Calculated properties

Calculations on a neutral Al vacancy defect ($\mathrm{Vac_{Al}}$) (site 1 of 2) in indium aluminum oxide (InAlO$_3$) (space group R3) (40-site supercell, all Δμ = 0 relative to the elemental phases) with DFT (LDA) (remark: doubtful: it includes the strain energy of another functional's geometry) yield a formation energy of 13.27 eV.

With DFT (PBEsol), we obtain for Cl2FrI (space group R-3m) a bulk modulus of 12 GPa.

Calculations on the (110) surface of Mg3ZnAl (space group C2/m) (12.5 Å film) with HISS yield a density of states within about 0.2 eV of the Fermi level of 0.356 states/eV per atom.

Calculations on a neutral As interstitial in Pa3As4 (space group I-43d) (28-atom cell) with DFT (PBEsol) yield a density of states within about 0.4 eV of the Fermi level of 1.412 states/eV per atom.

With DFT (r2SCAN), we obtain for a (11-20)-oriented surface of IrBaSbO$_6$ (space group P312) (film thickness 5.3 Å) a mean distance to the nearest neighbour of 1.943 Å, a distance between the film's outermost nuclei of 5.088 Å and a shortest distance between two atoms of 1.785 Å.

With DFT (r2SCAN), we obtain for a (110)-oriented surface of intermetallic VW$_3$Cr$_4$ (space group P4/mmm) (film thickness 8.4 Å) a work function of 4.86 eV.

With DFT (PBEsol), we obtain for Ru substituting for In in Ni3In (space group Pm-3m) (25% Ru) a lattice constant a of 3.648 Å, a mean distance from the doped site to its 12 nearest neighbours of 2.514 Å and a change in volume per atom of -2.824 %.

With hybrid DFT (HSE06), we obtain for C substituting for Si in B20 NiSi (space group P213) (1 in 16) a density of states within about 0.4 eV of the Fermi level of 0.198 states/eV per atom.

Calculations on Zn$_7$S$_3$Te$_2$Se$_2$ (space group Imm2) with DFT (PBEsol) yield a mean electron effective mass of 0.11 m_e.

Calculations on niobium cobalt carbide (Nb$_3$CoC$_4$) (space group Pm-3m) with PBEsol+DMFT yield a largest lasting moment of a d shell in the paramagnet of 0.419 μB, a largest instantaneous moment of a d shell of 1.634 μB and a mass enhancement of the quasiparticles of 1.324.

Calculations on intermetallic MgPt$_4$Ni$_2$Pd$_2$ (space group Imm2) with hybrid DFT (HSE06) (remark: doubtful) yield an energy of mixing from MgPt4Pd4 and MgPt4Ni4 in the I4/mmm structure of -49.32 meV/atom.

Calculations on a (110)-oriented surface of intermetallic TiRu$_2$Al (space group P4/mmm) (film thickness 8.5 Å) with DFT (r2SCAN) yield a work function of 4.58 eV.

With DFT (r2SCAN), we obtain for W5GeSi9 (space group I4mm) a lattice constant a of 3.223 Å and a lattice constant c of 39.21 Å.

Calculations on B replacing C ($\mathrm{B_{C}}$) (site 2 of 7) in Sn$_2$Si$_6$C$_7$Ge (space group Cm) (substituted fraction x = 1/14) with r2SCAN+SOC yield a density of states within about 0.4 eV of the Fermi level of 0.026 states/eV per atom.

Calculations on a (001)-oriented surface of titanium niobium antimonide (TiNbSb) (space group P4/nmm) (film thickness 17.6 Å) with hybrid DFT (HSE06) yield a work function of 3.77 eV.

Calculations on chalcopyrite MgSiAs2 (space group I-42d) with DFT (LDA) yield a computed widest gap near the Fermi level of 1.053 eV and a computed gap between filled and empty levels of 1.053 eV. Experimentally, it has a band gap of 1.83 eV.

With r2SCAN+rVV10, we obtain for As replacing Mg ($\mathrm{As_{Mg}}$) (4-fold site) in low-pressure Mg$_3$BN$_3$ (substituted fraction x = 1/18) (remark: doubtful: the moment doesn't fit the electron count, so bands are partly filled on this k-mesh) a net spin moment of the cell of 0.875 μB and a largest spin moment on one atom of 0.156 μB.

With hybrid DFT (HSE06), we obtain for a (100)-oriented surface of cadmium zinc sulfide (CdZn$_2$S$_3$) (space group Imm2) (film thickness 3.9 Å) an ionization energy of 6.73 eV.

With DFT (r2SCAN), we obtain for a neutral Al vacancy (next to 1 Ag, 6 Al and 4 Ni) in Ni2AgCuAl6 (space group P3m1) (40-atom cell) a mean outward shift of the defect site's first shell of neighbours of -0.053 Å and a largest shift of a host atom of 0.189 Å.

Calculations on a (11-20)-oriented surface of intermetallic PtPdNi$_2$ (space group R3m) (film thickness 5.3 Å) with DFT (r2SCAN) yield a density of states within about 0.2 eV of the Fermi level of 0.750 states/eV per atom, a spin polarisation near the Fermi level of -54.62 % and a largest spin moment on one atom of 1.191 μB.

Calculations on a neutral Si-on-Hf antisite in HfSiC2 (space group Pmc21) (32-atom cell) with optB88-vdW yield a computed widest gap near the Fermi level of 0.460 eV and a computed gap between filled and empty levels of 0.460 eV.

Calculations on a (101)-oriented surface of intermetallic Ti$_3$FeRh$_2$ (space group P4/mmm) (film thickness 5.6 Å) with DFT (PBEsol) yield a work function of 3.75 eV.

Calculations on Ca replacing In ($\mathrm{Ca_{In}}$) (site 2 of 2) in super-Cmcm InSb (16.7% Ca substitution) with hybrid DFT (HSE06) yield a density of states within about 0.4 eV of the Fermi level of 0.285 states/eV per atom.

Calculations on a neutral Al vacancy defect ($\mathrm{Vac_{Al}}$) (site 5 of 8) in Al$_8$PAs$_5$Sb$_2$ (space group Cm) (supercell size: 32 atoms) with DFT (LDA) (remark: doubtful: the cells may be in different spin or electronic states, so their differences needn't come from the stated change) yield a net spin moment of the cell of 0.000 μB and a largest spin moment on one atom of 0.000 μB.

With DFT (PBEsol), we obtain for AuBe5-type Cu$_5$Gd a density of states within about 0.4 eV of the Fermi level of 0.485 states/eV per atom, a spin polarisation near the Fermi level of -10.03 % and a largest spin moment on one atom of 6.822 μB.

With hybrid DFT (HSE06), we obtain for the (100) surface of W3CrB4 (space group Imm2) (4.6 Å film) a net magnetic moment of 0.22 μB/atom.

Calculations on vanadium replacing Ta (site 3 of 3) in zirconium tantalum aluminum carbide (ZrTa$_5$Al$_2$C$_4$) (space group P-3m1) (substituted fraction x = 1/20) with DFT (r2SCAN) yield a lattice constant a of 3.120 Å, a lattice constant c of 19.17 Å, a mean distance from the doped site to its 6 nearest neighbours of 2.186 Å and a change in volume per atom of -0.572 %.

With rev-vdW-DF2, we obtain for calcium silver gold arsenide (Ca$_2$AgAuAs$_2$) (space group P-6m2) (remark: doubtful: it includes the strain energy of another functional's geometry) a formation energy of -0.82 eV/atom.

With hybrid DFT (HSE06), we obtain for Mn replacing Bi ($\mathrm{Mn_{Bi}}$) in magnesium bismuth oxide (MgBi$_2$O$_6$) (space group P4$_2$/mnm) (substituted fraction x = 1/8) a substitution energy of 0.11 eV.

With SG4, we obtain for zirconium nickel silicide (Zr$_3$Ni$_4$Si$_4$) (space group Immm) a density of states within about 0.4 eV of the Fermi level of 0.416 states/eV per atom.

With DFT (r2SCAN), we obtain for a neutral Pd antisite on the Mg site ($\mathrm{Pd_{Mg}}$) in intermetallic SrMgPdZn (space group R3m) (supercell size: 32 atoms) a mean outward shift of the defect site's first shell of neighbours of -0.033 Å and a largest shift of a host atom of 0.114 Å.

With hybrid DFT (HSE06), we obtain for Zn replacing Al ($\mathrm{Zn_{Al}}$) in AlBP$_2$ (space group Pmn2$_1$) (substituted fraction x = 1/8) a computed widest gap near the Fermi level of 0.674 eV and a computed gap between filled and empty levels of 0.000 eV.